First-principles data

Formula	Space group	System	Functional	Theoretical band gap [eV]	experimental value
AgAsO2	C2	(001) surface plane, 18.9 Å thick layer	PBE	2.27	-
In3Ga2P3As2	Imm2	(010) surface plane, 8.2 Å thick layer	PBEsol	0.84	-
Mn2Fe2Pt5Ni7	P2	-	PBEsol	0.00	-
In2PSb	P3m1	(11-20) surface plane, 8.9 Å thick layer	WC	1.08	-
ZnWO4	P2/c	-	HSE06@PBE	4.74	-
beta-Ga2O3	C2/m	(100) surface, 6.0 Å film	revPBE+D3(BJ)	2.36	bulk Ga2O3 (β, C2/m): optical gap 4.7 eV (single crystal, (100) face, UV transmission)
β1-PdZn	-	(101) surface plane, 17.7 Å thick layer	LDA	0.00	-
rutile TiO2	-	-	PBEsol0	4.10	band gap 3.02 eV (rutile, direct)
NiCo2SiGe	P-6m2	(11-20) surface plane, 3.8 Å thick layer	PBE	0.00	-
reidite (ZrSiO4)	I41/a	(001) surface plane, 13.1 Å thick layer	HSE06@PBE	6.28	bulk ZrSiO4 (amorphous): band gap 6.0 eV
zinc-blende GaP	F-43m	-	GW (G0W0 from PBE)	2.08	band gap 2.25 eV (zincblende, 300 K)
CuPt-ordered InGaP2	-	(11-20) surface plane, 8.1 Å thick layer	PBE0@PBE	2.72	bulk Ga0.5In0.5P (CuPt-ordered, R3m): band gap 1.85 eV (298 K, ordered alloy, smallest gap observed)
AuSe	C2/m	-	LDA	0.00	band gap 0.7 eV (β, bulk)
BaPbTi2O6	I4mm	-	HSEsol	3.60	-
Al2O3	R-3	(11-20) surface plane, 9.6 Å thick layer	LDA	3.55	bulk Al2O3 (α, R-3c): band gap 8.8 eV (300 K)
CuSbPCl	P3m1	ultrathin sheet, 3-layer	PBEsol+D3	0.00	-
GeSiO4	Pc	(010) surface plane, 15.3 Å thick layer	HSE06@PBE	3.44	-
HfTiN2	P-6m2	(11-20) surface plane, 9.2 Å thick layer	PBEsol	0.00	-
PbO	Pmn21	ultrathin sheet, 2-layer	HSE06@PBE	2.93	bulk PbO (tetragonal alpha-PbO, P4/nmm): band gap 1.9 eV (optical measurement)
Cd2ZnSeTe2	Imm2	-	PBE0@PBE	2.18	-
Ga3PAs2	P63mc	(10-10) surface plane, 10.2 Å thick layer	HSE06@PBE	1.70	-
CsGaS2-mC16	-	(001) surface plane, 8.3 Å thick layer	vdW-DF-cx	2.50	-
HfZrO4	P21/m	(010) surface, 3.6 Å film	PBEsol	3.57	-
TiTaAl4	Amm2	(010) surface plane, 7.7 Å thick layer	PBE	0.00	-
Cd6S3Te2Se	P31m	-	PBE	0.30	-
Zn2SnGeS6	R3	-	revTPSS	0.21	-
Ti2SiGe	-	(010) slab, roughly 7 angstroms thick, using the ordered phase's crystallographic axes, outermost germanium atoms replaced by lead	r2SCAN	0.00	-
HgZn5Te6	Cm	-	PBEsol	0.87	-
CdF2	-	(111) slab, t ≈ 10 Å, outermost F atoms replaced with H	HSE06@PBE	3.28	-
ZrWGe2Si2	Amm2	-	r²SCAN+D3(BJ)	0.00	-
In4BrCl3	-	ultrathin sheet	PBEsol	2.42	-
InSe	R3m	ultrathin sheet, 1 layer thick	LDA	1.60	InSe (layered, R3m): optical gap 1.73 eV (few layers, 3 layers, 8 K, photoluminescence)